DFT results

MnFe8Pd3 in Pmmm, no. 47 | DFT-r2SCAN (remark: without LO-TO splitting) | ω_max(Γ) 271 cm^-1
RuAl2 in I4/mmm, no. 139, +1% uniaxial strain along [110] | WC | E(ε) − E(0) 1.307 meV atom⁻¹ | uniaxial stress (tension positive) 2.996 GPa
ZnHg2S2Se in Cmc2_1, no. 36 | DFT-HSE06 | enthalpy of formation -0.45 eV/atom
Hf2ZrSnO8 in P-42m, no. 111 | DFT-PBEsol | absorption edge at α = 10 μm⁻¹ 4.281 eV | reflectance R at λ = 589 nm 15.92 % | index of refraction at 589 nm 2.328 | extinction coefficient k at 589 nm 0.000 | index of refraction at 193 nm 2.412 | extinction coefficient k at 193 nm 1.055
CH3I in P2_1/c, no. 14 | SOGGA11 | m_e* 2.08 m_0
PdAu in R-3m, no. 166 | EAM (force field) | volume 15.8 Å³ per atom
CH8N4O4Te in P-1, no. 2 | HSEsol | m_e* 0.94 m_0
powellite (calcium molybdate) | DFT (LDA) | m_e* 2.92 m_0
Ru4Co2PtNi in Amm2, no. 38 | DFT-PBEsol | enthalpy of formation 0.11 eV/atom
C4H12I4N2 in P-1, no. 2 | evGW@r2SCAN | calculated E_gap 4.48 eV
NaGdRuH6 in F-43m | DFT-PBEsol (remark: doubtful) | hole eff. mass (directional harmonic avg.) 3.320 m_0
Mo3WO12 in Cm, no. 8, +1% biaxial strain in the (001) plane | rev-vdW-DF2 | calculated E_gap 1.70 eV
Mn4Ru8SbAs3 in Pm-3m, no. 221, -2.25% uniaxial strain along [001] | DFT-r2SCAN | volume 13.8 Å³ per atom
LiMnBiO in Pmma, no. 51 | WC | enthalpy of formation -0.96 eV/atom
MoRu4Co3 in Cmm2, no. 35, at 1.5 GPa | DFT-PBEsol | magnetization M 0.17 μB per atom
CsNaBi2Ti4O12 in Amm2, no. 38, -1.5% biaxial strain in the (001) plane, other dimensions held | DFT-HSE06 | calculated E_gap 4.09 eV
Fe5PtPd4 in Cmmm, no. 65 | EAM (force field) | polycrystalline shear modulus in the Voigt-Reuss-Hill approximation 56.17 GPa | aggregate Young's modulus Y (VRH) 152.3 GPa | polycrystalline Poisson's ratio ν (Hill average) 0.356 | polycrystalline longitudinal elastic wave velocity v_l 4.716 km/s | transverse wave speed c_T in a polycrystalline solid 2.229 km/s | Debye temperature from elastic constants 315.8 K
MnPdSb4 in P2/m, no. 10, spins up-down-up-down | DFT-PBEsol | volume 21.4 Å³ per atom
Ba2Fe2OSe2F2 in I4/mmm, no. 139 | DFT-PBEsol | volume 18.3 Å³ per atom [observed: volume 19.08 Å³/atom (293 K, diffraction)]
Cd2BO3F in R-3c, no. 167 | DFT-PBEsol | enthalpy of formation -1.76 eV/atom
post-perovskite magnesium metagermanate in Cmcm, no. 63 | LAK | hole eff. mass (directional harmonic avg.) 1.607 m_0
Ta4Rh in I4/m, no. 87, +3% biaxial strain in the (001) plane | PET-MAD-S 1.6 (machine-learned potential) | E(ε) − E(0) 18.43 meV atom⁻¹ | average in-plane normal stress (+ tensile, − compressive) 5.701 GPa
Ti2V3Cu in R-3m, no. 166 | SevenNet-0 (machine-learned potential) (remark: without LO-TO splitting) | ω_max(Γ) 323 cm^-1
chalcopyrite zinc silicon phosphide in I-42d, no. 122, -0.8% biaxial strain in the (001) plane | r2SCAN50 | calculated lowest direct band-gap energy E_dir 4.205 eV [observed: unstrained ZnSiP2 (chalcopyrite, I-42d): smallest direct gap 2.96 eV (298 K, at Gamma)]